C5H16N2O10P2 (P-1): theory against experiment

Volume. Calculations give 8.564 Å³/atom with CHGNet 0.3.0+D3(BJ) (machine-learned potential) and 8.681 Å³/atom with rVV10. In the lab it is 8.76 Å³/atom (193 K, diffraction).